Calculated properties

GGA-PBE predicts that Fe12Co10ZnB6 (Fm-3m, cubic) has a max. atomic spin moment ms of 2.170 μB.

MACE-MPA-0 (machine-learned potential) gives β1-PdZn (-2% strain applied along the [100] axis) an E_strain of 1.931 meV/atom and a uniaxial normal stress (compression negative) of -2.338 GPa.

DFT-LDA predicts that Co3O4 (Fd-3m) has a net magnetic moment μ of 0.00 μ_B/atom.

GGA-PBE gives Li2InFeO4 (I-4m2, tetragonal) a net magnetic moment μ of 0.51 μ_B/atom.

GGA-PBE gives wurtzite InSb (P63mc) (+2.4% biaxial strain in the (11-20) plane) an E_strain of 8.169 meV/atom and a mean in-plane stress σ∥ (positive = tensile) of 1.716 GPa.

r²SCAN predicts that manganese aluminum boride MAB phase has a density of states N(E) averaged over approximately EF ± 0.2 eV of 0.326 states/eV per atom, a spin polarization near the Fermi level of 64.14 % and a max. atomic spin moment ms of 0.542 μB. Experimentally, Mn2AlB2 (Cmmm) has an ordered moment of 0.71 μB (for Mn, at 1.6 K, by neutron diffraction).

PBE+D3(BJ) gives MgZn2O3 (P3m1, trigonal) (ordered P3m1 structure with 17% unlike-atom pairs) (remark: doubtful: it includes the strain energy of another functional's geometry) a formation energy of -1.88 eV per atom.

WC predicts that a sheet of GeBi2Te4 has a calculated direct gap Eg,dir of 1.142 eV.

GGA-PBEsol predicts that sodium germanate (Cmc2_1, orthorhombic) (under 10 GPa pressure) has a calculated VBM–CBM gap of 3.38 eV.

r²SCAN gives ZrWMo2N4 (P2/m, monoclinic) (under 1.5 GPa pressure) an a-axis length of 4.991 Å, a b of 2.920 Å, a c lattice constant of 5.769 Å, a crystal density of 10.33 g cm⁻³, an avg. NN distance rNN of 2.180 Å and a smallest first-neighbour distance of molybdenum of 2.189 Å.

MACE-MPA-0 (machine-learned potential) predicts that Pb2BiNbO6 (Amm2) has an atomic volume of 17.6 Å3/atom.

PW91 gives W (P63/mmc) a lowest zone-center optical phonon frequency (negative if imaginary) of 27.28 cm-1.

PBE+D3 gives ordered In0.5Ga0.25Al0.25Sb (Pmm2, orthorhombic) (+2% strain applied along the [010] axis) a calculated direct gap Eg,dir of 0.272 eV.

WC predicts that AgAsO3 (R3m) has a formation energy of -0.41 eV per atom.

HSE03 gives TeSe2 (P4_32_12, tetragonal) ((110) plane strained biaxially by +2%) (remark: doubtful: the step to a band edge, which was taken from another method's bands, may not hold here) a calculated direct gap Eg,dir of 1.421 eV.

GGA-PBEsol predicts that Sr2RuSnO6 (I4/m, tetragonal) has an a-axis length of 5.587 Å, a c lattice constant of 8.117 Å, a crystal density of 6.436 g cm⁻³, an avg. NN distance rNN of 2.108 Å, a smallest first-neighbour distance of tin of 2.051 Å and a longest Sn–neighbour distance in the first coordination sphere of 2.075 Å.

DFT-LDA predicts that ordered AlP0.5Sb0.5 (R3m, rhombohedral) has a lowest zone-center optical phonon frequency (negative if imaginary) of 70.85 cm-1.

GGA-PBEsol predicts that ordered Cd0.5Zn0.5WO4 (P2, monoclinic) (+1% strain applied along the [010] axis) has a calculated VBM–CBM gap of 2.86 eV.

PBE+U predicts that HfTiO4 (I-4m2) (+2% biaxial strain in the (001) plane) has an E_strain of 8.789 meV/atom and a mean in-plane stress σ∥ (positive = tensile) of 5.360 GPa.

PW91 gives EuIn2Si2 (P4mm, tetragonal) (remark: doubtful) a density of states N(E) averaged over approximately EF ± 0.2 eV of 0.131 states/eV per atom and a spin polarization near the Fermi level of -5.23 %.

r²SCAN gives Co5Pd3Si2Ge2 (Pmm2, orthorhombic) (under 4.5 GPa pressure) a density of states N(E) averaged over approximately EF ± 0.4 eV of 0.589 states/eV per atom, a spin polarization near the Fermi level of -11.57 % and a max. atomic spin moment ms of 1.359 μB.

r²SCAN gives KLaSn2O6 (P4/mmm) a conduction-band effective mass of 0.24 m_0.

vdW-DF-cx predicts that HSbTe3 (R-3) has a calculated VBM–CBM gap of 0.00 eV.

r2SCAN+rVV10 gives ordered TiW0.5Mo0.5Te4 (P-6m2, hexagonal) (+1.6% strain applied along the [1-100] axis) a density of states N(E) averaged over approximately EF ± 0.4 eV of 0.322 states/eV per atom.